According to r2SCAN meta-GGA, the (001) surface of Ru5Ir6Co (Immm) (17.0 Å film) has a net magnetization of 0.30 μ_B/atom.
According to HSEsol, Ge₄SSe₃ (Pm) has a calculated maximum gap around the Fermi energy of 1.402 eV and a calculated E_LUMO − E_HOMO of 1.402 eV. In the lab, GeS0.25Se0.75 (alloy, Pnma) shows a band gap of 1.27 eV (nanostructure, diffuse reflectance).
According to GGA-PBEsol, Mo₂BaF₈ (Immm) (remark: not the ground state) has a calculated maximum gap around the Fermi energy of 0.984 eV and a calculated E_LUMO − E_HOMO of 0.984 eV.
At the HSE06 hybrid DFT level, a (110) slab of B2 AuSc (slab thickness = 14.2 Å) shows a density of states within about 0.2 eV of the Fermi energy of 0.636 states/eV per atom.
According to N12, Ag₂Au₂La (I4/mmm) has a ΔEf of -0.36 eV/atom.
At the r2SCAN meta-GGA level, the (10-11) surface of Pt2PdIn4 (R-3m) (3.6 Å film) shows an electron work function of 4.05 eV.
According to PBEsol+U, a (010) slab of HgCu₂SiSSe₃ (Cm) (slab thickness = 12.0 Å) (remark: doubtful: it includes the strain energy of another functional's geometry) has a surface energy per unit area of 0.49 J/m².
At the GGA-PBEsol level, titanium on the silicon site in B2 iron monosilicide (sublattice concentration 1/16) (remark: doubtful: the average over energy may be far from the value at the Fermi level itself, and can even change the other way) shows a density of states within about 0.4 eV of the Fermi energy of 0.508 states/eV per atom.
At the rMS-RPBEl level, In₃SbS₆ (P2₁/m) shows a harmonic average of the effective mass of holes over crystal directions of 2.822 m_e.
At the r2SCAN meta-GGA level, lithium on the magnesium site (13-fold site) in CuSc₄Mg₃ (P4/mmm) (sublattice concentration 1/12) shows a density of states within about 0.4 eV of the Fermi energy of 0.917 states/eV per atom.
According to PET-MAD-S 1.6 (machine-learned potential), AuIr₂Lu₂YMg₃ (Amm2) has a shear modulus (VRH average) of 33.10 GPa, an E_VRH of 88.63 GPa, a highest Γ-point phonon frequency of the simulation cell of 313.2 cm-1, a ΔH_mix relative to Mg₃Y₃Ir₂Au (P6̄2m) and Mg₃Lu₃Ir₂Au (P6̄2m) of -2.025 meV/atom, a Poisson's ratio (Hill) of 0.339 and a longitudinal wave speed cL in a polycrystal of 3.691 km/s.
At the HSE06 hybrid DFT level, a (100) slab of In₅P₃As₂ (C2) (slab thickness = 14.1 Å) shows an ionization potential (IP) of 4.75 eV.
At the r2SCAN+rVV10 level, a neutral S vacancy (next to 1 Re and 2 Ta) in a sheet of TaMoReS6 (27-atom cell) shows an ionization potential (IP) of 5.75 eV.
At the DD-r2SCANH level, WInO₄F (C2/m) shows a calculated maximum gap around the Fermi energy of 8.443 eV and a calculated E_LUMO − E_HOMO of 8.443 eV.
At the rVV10 level, GaHgTeI (P3m1) shows a shear modulus (VRH average) of 12.24 GPa, an E_VRH of 31.44 GPa, a single-crystal elastic constant C11 of 48.79 GPa, a single-crystal elastic constant C12 of 13.86 GPa, a single-crystal elastic constant C13 of 15.49 GPa and a single-crystal elastic constant C33 of 34.39 GPa.
According to r2SCAN+D3(BJ)-ATM, Sn₇Ru₃ (Im3̄m) has a calculated E_LUMO − E_HOMO of 0.000 eV.
According to GGA-PBEsol, GaLa₂Te (Cmcm) has a density of states within about 0.4 eV of the Fermi energy of 0.827 states/eV per atom.
At the GGA-PBEsol level, gold on the tungsten site in orthorhombic tungsten diphosphide (dopant: Au, 12.5%) (remark: doubtful: the average over energy may be far from the value at the Fermi level itself, and can even change the other way) shows a density of states within about 0.4 eV of the Fermi energy of 0.277 states/eV per atom.
According to HSE06 hybrid DFT, Pt₂Ca (P6₃/mmc) (remark: doubtful: it includes the strain energy of another functional's geometry) has a ΔEf of -0.95 eV/atom.
At the HSEsol level, Ru substituting for Ir in Ca2Ir2GaAl (C2/c) (1 in 8) shows a density of states within about 0.4 eV of the Fermi energy of 0.350 states/eV per atom.
According to MS-PBEl, Fe substituting for V (next to 3 Ge and 7 Si) in V2Mo2Ge3Si5 (Amm2) (1 in 6) (remark: doubtful: it includes the strain energy of another functional's geometry) has a substitutional energy of 1.00 eV.
According to GGA-PBEsol, InRh₂Zr₂ (P4/mbm) has a B0 of 156 GPa.
According to r2SCAN meta-GGA, a (010) slab of Sc₅S₆ (C2/m) (slab thickness = 5.4 Å) has a density of states within about 0.2 eV of the Fermi energy of 0.421 states/eV per atom.
According to BEEF-vdW, Sn₇Ir₅ (I4mm) has a density of states within about 0.4 eV of the Fermi energy of 0.390 states/eV per atom.